DFT results

crystal; symmetry; system; theory; remark; result; lab value
In2Pd2AgAu; P3m1; -; PET-OMat-S (machine-learned potential); -; volume 18 Å³ per atom; -
RhLiCs2F6; P-3m1; -1% strain applied along the [11-20] axis; DFT-PBEsol; -; "lattice constant a 6.174 Å; lattice constant c 5.146 Å; density 4.821 g/cm³; mean distance to the nearest neighbour 2.203 Å; shortest distance from Rh to its first shell of neighbours 1.980 Å; longest distance from Rh to its first shell of neighbours 1.981 Å"; -
cinnabar CdTe; P3_121; [11-20]–[0001] shear strain: +3.6%; WC; -; median energy of the optical transitions 3.167 eV; -
montroydite (HgO); Pnma; -2.4% biaxial (010) strain at constant perpendicular cell length; r2SCAN+D3(BJ); doubtful; hole mass (harmonic mean over directions) 1.161 m_e; -
VGdO4; I4_1/amd; -; DFT (r2SCAN); -; electron effective mass 1.09 electron masses; -
V5B6; Cmmm; -; DFT (r2SCAN); -; longest distance from V to its first shell of neighbours 2.352 Å; -
Cu4O3; I41/amd; -0.75% uniaxial strain along [100]; hybrid DFT (HSE06); -; largest spin moment on one atom 0.726 μB; Cu4O3 (I41/amd): ordered moment = 0.46 μB (for Cu, on Cu²⁺, the only magnetic site, by neutron diffraction, on a natural single crystal)
Co4HfGe6; I-42m; +1% strain applied along the [110] axis; DFT (r2SCAN); -; "lattice constant a 6.149 Å; lattice constant c 8.513 Å; density 8.772 g/cm³; mean distance to the nearest neighbour 2.336 Å; shortest distance from Hf to its first shell of neighbours 2.773 Å; longest distance from Hf to its first shell of neighbours 3.466 Å"; -
AlNb4GeC2; P-6m2; -; hybrid DFT (HSE06); -; "elastic constant C33 308.2 GPa; elastic constant C44 169.5 GPa; Poisson's ratio (Hill average) 0.252; longitudinal speed of sound in a polycrystal 7.065 km/s; transverse speed of sound in a polycrystal 4.069 km/s; elastic Debye temperature 554.9 K"; -
Cd2STe; R3m; R3m order with 50% unlike pairs; DFT-PBEsol; -; calculated band gap 0.0 eV; -
Ta2O5; Pbam; +2% strain along the [100] axis, no transverse cell relaxation; DFT (r2SCAN); -; "mean distance to the nearest neighbour 1.863 Å; shortest distance from O to its first shell of neighbours 1.820 Å; longest distance from O to its first shell of neighbours 2.057 Å"; -
Ca2VO4; I4/mmm; -; DFT-PBEsol; -; volume 12 Å³ per atom; -
ordered In0.625Ga0.375Se0.875S0.125; P3m1; -; HSE06+D3; -; "lattice constant a 3.898 Å; lattice constant c 33.72 Å; density 5.120 g/cm³; mean distance to the nearest neighbour 2.557 Å; shortest distance from Se to its first shell of neighbours 2.499 Å; longest distance from Se to its first shell of neighbours 2.610 Å"; -
NbAlSc2O7; C2/m; C2/m atomic arrangement with 100% mixed pairs; SevenNet-l3i5 (machine-learned potential); -; bulk modulus 123 GPa; -
ordered Sr0.5Ca0.5Ge2O5; P1; -; DFT (r2SCAN); -; "lattice constant a 5.520 Å; lattice constant b 5.583 Å; lattice constant c 6.924 Å; density 5.106 g/cm³; mean distance to the nearest neighbour 1.854 Å"; -
Al4InBAs6; Cm; -; WC; -; calculated band gap 0.2 eV; -
Bi2ZnS4; P-3m1; -; vdW-DF; doubtful: it includes the strain energy of another functional's geometry; formation energy -0.4 eV per atom; -
ordered InP0.2Sb0.8; Cmmm; -; hybrid DFT (HSE06); -; density of states within about 0.2 eV of the Fermi level 0.379 states/eV per atom; -
Mo2VTiO6; R3; -1% strain applied along the [0001] axis; DFT-PBEsol; doubtful; calculated band gap 0.0 eV; -
ZrTiSe2H2Br2; R3m; -2.25% biaxial strain in the (0001) plane; PET-OMat-S+D3(BJ) (machine-learned potential); -; "energy relative to the unstrained cell 11.66 meV/atom; mean in-plane stress, positive in tension -5.010 GPa"; -
AlNiF6; R-3; -; PET-OMat-S (machine-learned potential); -; lowest optical phonon at the zone centre (negative if imaginary) 138.1 cm⁻¹; -
ordered SnW0.5Mo0.5Te4; P3m1; -; rev-vdW-DF2; -; density of states within about 0.4 eV of the Fermi level 0.419 states/eV per atom; -
YAl3B2N6; P3m1; at 10 GPa; rev-vdW-DF2; -; hole mass (harmonic mean over directions) 0.758 m_e; -
ordered Cs0.5K0.5O; C2/c; -; DFT-PBEsol; -; volume 22 Å³ per atom; -